Computed values

| crystal | symmetry | system | experimental value | theory | remark | cell volume per atom [Å³/atom] |
|---|---|---|---|---|---|---|
| WPtAg | #129 | - | - | PET-OMat-S (machine-learned potential) | - | 16.3 |
| L10 AuPd | #123 | - | - | EAM (force field) | doubtful: it relaxed to a cell whose proportions differ from the given one's by over 8% | 16.1 |
| HfMoGe | Pnma | +3% biaxial strain in the (100) plane | - | HISS | - | 17.4 |
| 4H-SnS2 | P63mc | +1.5% biaxial strain in the (0001) plane | - | LDA | - | 22.1 |
| NdNiSi3 | I4mm | - | - | PBEsol | - | 15.8 |
| In3As2Sb | P31m | - | - | PBEsol | - | 30.3 |
| ordered In₀.₅Al₀.₅O | #194 | - | - | MS0 | - | 11.7 |
| CdSnSiO₅ | #15 | at 4 GPa | - | PBEsol | - | 11.8 |
| HfInSn | Cmcm | - | - | r2SCAN | - | 22.2 |
| Zr₂SSeTe₂ | #156 | -1% uniaxial strain along [11-20] | - | rVV10 | - | 27.9 |
| NaCu₂PSe₂S₂ | #42 | - | - | PBEsol | - | 20.0 |
| wurtz-stannite Cu₂CdSiS₄ | - | -1.5% uniaxial strain along [010] | unstrained Cu2CdSiS4 (Pmn21): volume 19.24 Å³/atom (diffraction) | PBEsol | - | 18.5 |
| Sc₆Ir₃Cu₂Ag | #71 | - | - | r2SCAN-L | - | 17.3 |
| InAl₅Sb₆ | #21 | - | - | PBEsol | - | 30.1 |
| Cd₅HgSe₄Te₂ | #156 | +4.5% uniaxial strain along [11-20] | - | rev-vdW-DF2 | - | 32.3 |
| Cd₃Hg₃Se₅Te | #156 | -1.5% biaxial strain in the (10-10) plane | - | LDA | - | 28.4 |
| FrYTe₂ | #194 | - | - | HSE06 | - | 40.4 |
| RbLuS2 | P63/mmc | - | RbLuS2 (R-3m): volume 26.25 Å³/atom (293 K, diffraction) | rev-vdW-DF2 | - | 25.7 |
| CuAgHgGeSe₃Te | #1 | - | - | HISS | - | 25.9 |
| FeRh₂In | #123 | -1.5% uniaxial strain along [100] | - | MACE-MPA-0 (machine-learned potential) | - | 15.3 |
| MgAgCl₃ | #148 | +4.5% biaxial strain in the (0001) plane | - | PET-OMAD-S+D3(BJ) (machine-learned potential) | - | 21.2 |
| ordered InSb₀.₇₅P₀.₂₅ | #8 | - | - | LDA | - | 31.4 |
| CdHg3Te4 | R3m | at 1.5 GPa | - | r2SCAN | - | 34.3 |
| trigonal BaSi2 | P-3m1 | - | volume 25.20 Å³/atom (diffraction) | HSE06 | - | 25.4 |
| IrB | #194 | - | - | r2SCAN+rVV10 | - | 10.4 |
| Ta₄W₃ | #139 | - | - | MACE-MPA-0 (machine-learned potential) | - | 17.2 |
| Cd₂Zn₂Se₃Te | #5 | - | - | PBE0 | - | 27.3 |
| HfTa₃Nb₄ | #123 | - | - | HISS | - | 18.5 |
| Ba₄AsBr₄Cl | #71 | - | - | PBEsol | - | 37.8 |
| NbTiSi | P-62m | - | - | r2SCAN+rVV10 | - | 15.7 |
| C40 NbSi₂ | - | - | volume 14.60 Å³/atom (diffraction) | rVV10 | - | 15.0 |
| KGeO₆I | #149 | -1.2% uniaxial strain along [1-100] | - | r2SCAN+D3(BJ) | - | 14.4 |